* AlCo₂W (No. 225): EAM (force field) mean atomic volume 13.7 Å3/atom
* SiSSe (P2221): LDA mean atomic volume 21.7 Å3/atom
* AgCo₄WNb₂ (No. 47), [100] axis strained uniaxially by +3%: PET-OMat-S (machine-learned potential) mean atomic volume 13.9 Å3/atom
* Ga3AlNAs3 (P3m1): GFN1-xTB (tight binding) mean atomic volume 20.6 Å3/atom
* Sn7S2Se2Te3 (R-3m), +2.4% biaxial strain in the (0001) plane: PBEsol mean atomic volume 27.9 Å3/atom
* C₈H₄As₂ (No. 14): r²SCAN+D3(BJ) mean atomic volume 14.8 Å3/atom
* AsOF (No. 9), at p = 4 GPa: HSE06+D3 mean atomic volume 14.2 Å3/atom
* SrTe₃ (No. 113): MACE-MPA-0 (machine-learned potential) mean atomic volume 34.6 Å3/atom
* Pt₂Ge (No. 194): PBEsol mean atomic volume 15.3 Å3/atom
* Si-V, initial space group P6/mmm: GFN1-xTB (tight binding) mean atomic volume 16.6 Å3/atom [observed: Si (Fd-3m): volume 20.02 Å³/atom (diffraction)]
* Sn3Si2GeN8 (Cm), at 10 GPa: HSE06 mean atomic volume 10.4 Å3/atom
* AgCoBa₂N (No. 123): PBEsol mean atomic volume 22.8 Å3/atom
* SrAg2Pb2 (P4/nmm): r²SCAN+rVV10+SOC mean atomic volume 26.9 Å3/atom
* TiTaHf₂O₈ (No. 21): PBEsol mean atomic volume 13.1 Å3/atom
* PtS₂Cl₆ (No. 2), at p = 4 GPa: rev-vdW-DF2 mean atomic volume 21.2 Å3/atom
* Ni₂GeSi (No. 4): vdW-DF (remark: doubtful: it relaxed to a cell whose proportions differ from the given one's by over 8%) mean atomic volume 13.7 Å3/atom
* AlRuCo₇Ta₃ (No. 156): r2SCAN mean atomic volume 13.0 Å3/atom
* CrCs₂OBr₅ (No. 107): CHGNet 0.3.0 (machine-learned potential) mean atomic volume 34.5 Å3/atom
* AuNi4In (Cmmm): r2SCAN mean atomic volume 13.1 Å3/atom
* Ba₂KO₆I (No. 148): HSE06 mean atomic volume 16.3 Å3/atom
* Li₂Co₅Fe (No. 139), [100] axis strained uniaxially by -1.6%: PBEsol mean atomic volume 10.7 Å3/atom
* Mo₂W₃N₅ (No. 8), under biaxial strain of +1% in the (001) plane: PET-OMat-S (machine-learned potential) mean atomic volume 10.4 Å3/atom
* GaAlSSe₂ (No. 8), Cm configuration, 71% heteroatomic pairs: PBEsol mean atomic volume 23.6 Å3/atom
* SnCo₆Cr (No. 123): PBEsol (remark: doubtful) mean atomic volume 11.3 Å3/atom
* SrP₂PtO₆ (No. 166): PBEsol mean atomic volume 12.6 Å3/atom
* Sc₂B₃N₅ (No. 119): PBEsol mean atomic volume 8.6 Å3/atom
* In₂Se (No. 42), at p = 1.5 GPa: PBEsol mean atomic volume 25.0 Å3/atom
* Pd₈Rh (No. 139), under biaxial strain of +0.75% in the (001) plane: r2SCAN mean atomic volume 14.9 Å3/atom
* Mo₆WTa₂ (No. 12): EAM (force field) mean atomic volume 16.1 Å3/atom
* In3Ga2As3Sb2 (Imm2): r2SCAN mean atomic volume 28.7 Å3/atom
* Sn₆Ge₅Si (No. 156): PET-MAD-S 1.6 (machine-learned potential) mean atomic volume 28.9 Å3/atom
* CuNi₂Sb (No. 123): r2SCAN mean atomic volume 13.1 Å3/atom